Simulation summary

Calculations on InGaN₂ (Cm) with GFN1-xTB (tight binding) yield a mean atomic volume of 15 Å^3/atom.

With r2SCAN meta-GGA, we obtain for Sr₂TiPbO₆ (P4/mmm) a mean atomic volume of 14 Å^3/atom.

With DFT (PBE), we obtain for Y₃Fe₂Si₃ (Cmcm) a mean atomic volume of 18 Å^3/atom.

Calculations on BaSrHfTiO6 (F-43m) with DFT (PBE) yield a mean atomic volume of 14 Å^3/atom.

With DFT (PBEsol), we obtain for Cu₃Ag₃Sn₂ (Pmm2) a mean atomic volume of 16 Å^3/atom.

With DFT (PBEsol), we obtain for Ge3Si3N8 (P-6) (-2% biaxial strain in the (0001) plane) a mean atomic volume of 11 Å^3/atom.

Calculations on WMoSi₄ (P2) (+2% biaxial strain in the (001) plane) with DFT (PBEsol) yield a mean atomic volume of 14 Å^3/atom.

With DFT (PBE), we obtain for NiAs-type MoN (+1.5% biaxial strain in the (0001) plane) a mean atomic volume of 10 Å^3/atom. When unstrained MoN (P63mc) is measured, the volume is 10.01 Å³/atom (diffraction).

With PBE+D3(BJ), we obtain for zinc-blende CdTe (F-43m) (-2.4% biaxial strain in the (001) plane) a mean atomic volume of 34 Å^3/atom. Experiment gives unstrained CdTe (F-43m) a volume of 34.01 Å³/atom (diffraction).

With DFT (PBEsol), we obtain for B2 CoFe (Pm3̄m) (at 6 GPa) a mean atomic volume of 11 Å^3/atom. When CoFe (Pm-3m) at ambient pressure is measured, the volume is 11.66 Å³/atom (diffraction).

Calculations on ZrTiGe2Si2 (C2) with r2SCAN meta-GGA yield a mean atomic volume of 16 Å^3/atom.

With SevenNet-0 (machine-learned potential), we obtain for Cu₄AlSi (P6̄m2) a mean atomic volume of 13 Å^3/atom.

Calculations on CoNi₂Si₆ (P3̄m1) (+1% biaxial strain in the (0001) plane) with GFN1-xTB (tight binding) yield a mean atomic volume of 15 Å^3/atom.

Calculations on ZrTiO₄ (Cmmm) (-1.5% uniaxial strain along [001]) with DFT (PBEsol) yield a mean atomic volume of 11 Å^3/atom.

With PET-MAD-S 1.6 (machine-learned potential), we obtain for Ti₂Ge (R3̄m) a mean atomic volume of 18 Å^3/atom.

Calculations on ZrPt₂Se₆ (P3̄m1) with PBE+D3(BJ) yield a mean atomic volume of 21 Å^3/atom.